First-principles data

NiPtCu6 in P4/mmm, tetragonal by r²SCAN -> formation energy from the elements -0.06 eV atom⁻¹
MgCo4Ga3 in R-3m by RPA@r2SCAN -> formation energy from the elements -0.18 eV atom⁻¹
Sc5In4Tl in P4/mmm, tetragonal by GGA-PBEsol -> formation energy from the elements -0.47 eV atom⁻¹
Hf3Ga2 in P4/mbm, tetragonal by r2SCAN+SOC -> formation energy from the elements -0.52 eV atom⁻¹
WCo2Ni in P4/mmm, tetragonal by GGA-PBEsol -> formation energy from the elements -0.07 eV atom⁻¹
Hf8Ru3Au in P4/mmm by r²SCAN -> formation energy from the elements -0.49 eV atom⁻¹
Fe6CSi2 in P-62m, hexagonal, spins ferromagnetic by r2SCAN+rVV10 (remark: doubtful: it includes the strain energy of another functional's geometry) -> formation energy from the elements -0.13 eV atom⁻¹
Sr2AgCuS2F2 in P-4m2 by HSE -> formation energy from the elements -2.18 eV atom⁻¹
M-yttrium tantalate in C2/c, monoclinic by r²SCAN -> formation energy from the elements -3.60 eV atom⁻¹; vs measured: formation enthalpy = -2067 kJ/mol (powder, 298 K, oxide melt solution calorimetry)
GdAgAl4Ge2 in R-3m by SevenNet-l3i5 (machine-learned potential) -> formation energy from the elements -0.31 eV atom⁻¹
ScHfIn4 in F-43m, cubic by PET-OMAD-S (machine-learned potential) -> formation energy from the elements -0.05 eV atom⁻¹
GaAlAsBi in Pmn21, orthorhombic by rev-vdW-DF2 -> formation energy from the elements -0.09 eV atom⁻¹
HfTi2Pt4Sb4 in Ama2, orthorhombic by HSE -> formation energy from the elements -1.00 eV atom⁻¹
SrPtGe2 in R-3m by r²SCAN -> formation energy from the elements -0.75 eV atom⁻¹
InGaSeTe in P-6m2, hexagonal by rev-vdW-DF2 -> formation energy from the elements -0.36 eV atom⁻¹
Ti3Se2Te4 in P-6m2, hexagonal by HSE (remark: doubtful: it includes the strain energy of another functional's geometry) -> formation energy from the elements -0.86 eV atom⁻¹
NbHfPt2S8 in C2/m, monoclinic by HSE (remark: doubtful: it includes the strain energy of another functional's geometry) -> formation energy from the elements -0.91 eV atom⁻¹
Fe3Co2 in P-3m1, trigonal by LDA (remark: doubtful: it includes the strain energy of another functional's geometry) -> formation energy from the elements 0.35 eV atom⁻¹
Ga5Al3NSb7 in Pmm2, orthorhombic by PET-OMAD-S (machine-learned potential) -> formation energy from the elements -0.06 eV atom⁻¹
MnRh2Al4 in P4/mmm, tetragonal by vdW-DF2 (remark: doubtful: it includes the strain energy of another functional's geometry) -> formation energy from the elements -0.70 eV atom⁻¹
Ca2AuP in R3m, rhombohedral by WC (remark: doubtful: it includes the strain energy of another functional's geometry) -> formation energy from the elements -0.86 eV atom⁻¹
AlB2NSb2 in P3m1, trigonal by rMS-RPBEl -> formation energy from the elements 0.09 eV atom⁻¹
CaCoNiGe2 in I-4m2 by LDA (remark: doubtful) -> formation energy from the elements -0.58 eV atom⁻¹
Y3Au4As4 in Immm, orthorhombic by optB86b-vdW (remark: doubtful: it includes the strain energy of another functional's geometry) -> formation energy from the elements -0.66 eV atom⁻¹